Calculated properties

C3H3BrN2O3 (space group No. 11) by LDA (remark: doubtful: it includes the strain energy of another functional's geometry) => formation enthalpy -0.29 eV/atom
BaAuSn (space group P-6m2) by SG4 => formation enthalpy -0.70 eV/atom
HfScLiCuSn4 (space group Pmm2) by r2SCAN => formation enthalpy -0.33 eV/atom
Ni5Si (space group No. 189) by RPA@PBEsol (remark: doubtful: it includes the strain energy of another functional's geometry) => formation enthalpy -0.21 eV/atom
CuGeO3 (space group R3c) by SevenNet-l3i5 (machine-learned potential) => formation enthalpy -1.05 eV/atom
Ca2BiTaO6 (space group No. 12) by PBEsol => formation enthalpy -2.63 eV/atom
WMoSeTe3 (space group No. 187) by r2SCAN+rVV10 => formation enthalpy -0.30 eV/atom
Ti2VMoSe8 (space group Pmm2) by LDA (remark: doubtful: it includes the strain energy of another functional's geometry) => formation enthalpy -0.85 eV/atom
RuPtNi2Ge2 (space group No. 99) by r2SCAN+rVV10 (remark: doubtful: it includes the strain energy of another functional's geometry) => formation enthalpy -0.26 eV/atom
stannite-type Cu2ZnSiTe4 by SevenNet-0 (machine-learned potential) => formation enthalpy -0.21 eV/atom
cobalt mononitride (space group No. 187) by RPA@r2SCAN => formation enthalpy 0.68 eV/atom
La4Ir3Ge (space group No. 25) by LDA (remark: doubtful: it includes the strain energy of another functional's geometry) => formation enthalpy -0.68 eV/atom
Nb5Ir4Pd (space group No. 123) by PBEsol => formation enthalpy -0.51 eV/atom
KAgO2 (space group No. 47) by PBEsol => formation enthalpy -0.72 eV/atom
Rb2Sc2Bi2S (space group No. 139) by PET-OMat-S (machine-learned potential) (remark: doubtful: it includes the strain energy of another functional's geometry) => formation enthalpy -0.93 eV/atom
TiVMn2S8 (space group No. 1) by MACE-MPA-0 (machine-learned potential) (remark: doubtful: it includes the strain energy of another functional's geometry) => formation enthalpy -0.79 eV/atom
In4AlPSb4 (space group No. 160) by PET-OMAD-S (machine-learned potential) => formation enthalpy -0.09 eV/atom
Pd2Au5AgHg (space group No. 2), P-1 ordered phase, 0% dissimilar pairs by r2SCAN-L (remark: doubtful: it includes the strain energy of another functional's geometry) => formation enthalpy -0.06 eV/atom
VPt3Zn2 (space group No. 123) by PET-MAD-S 1.6 (machine-learned potential) => formation enthalpy -0.62 eV/atom
InGa3PSb3 (space group No. 38) by r2SCAN => formation enthalpy -0.26 eV/atom
FePb2C6P6 (space group P-3) by r2SCAN+rVV10 => formation enthalpy 1.05 eV/atom
Au8Ba2Bi3Sb (space group Pm) by PBEsol => formation enthalpy -0.29 eV/atom
Zr2CrHf2Mn (space group No. 63) by WC (remark: doubtful: it includes the strain energy of another functional's geometry) => formation enthalpy 0.06 eV/atom
Rh3Ni7 (space group No. 12) by MACE-MPA-0 (machine-learned potential) => formation enthalpy 0.03 eV/atom
Ta5Ga3 (space group I4/mcm) by r2SCAN+rVV10 (remark: doubtful: it includes the strain energy of another functional's geometry) => formation enthalpy -0.34 eV/atom; vs experiment: formation enthalpy = -226.4 kJ/mol, or -0.2933 eV/atom (powder, direct synthesis calorimetry at 1373 K)
CrPt6Bi (space group No. 123) by r2SCAN => formation enthalpy -0.15 eV/atom
niobium disulphide (space group No. 194) by rev-vdW-DF2 => formation enthalpy -1.21 eV/atom; vs experiment: NbS2 (phase not stated): formation enthalpy = -356 kJ/mol (298.15 K)
C6H12N2O4 (space group No. 2) by rVV10 => formation enthalpy -0.54 eV/atom
Ta2Ti2Cu3 (space group No. 156) by LDA (remark: doubtful: it includes the strain energy of another functional's geometry) => formation enthalpy -0.02 eV/atom
SrCu2GeSe4 (space group No. 121) by TM => formation enthalpy -0.63 eV/atom
PdNiSn4 (space group P4/mmm) by HSE06 (remark: doubtful: it includes the strain energy of another functional's geometry) => formation enthalpy -0.32 eV/atom
Ta2W3TiC6 (space group P4mm) by r2SCAN => formation enthalpy -0.32 eV/atom